Benchmark for AgBi2Se3Cl (P21/m)

Volume. Calculations give 25.42 Å³/atom with r2SCAN+rVV10, 26.64 Å³/atom with PBE, 26.12 Å³/atom with PET-MAD-S 1.6 (machine-learned potential) and 24.83 Å³/atom with PBEsol. In the lab it is 25.25 Å³/atom (diffraction).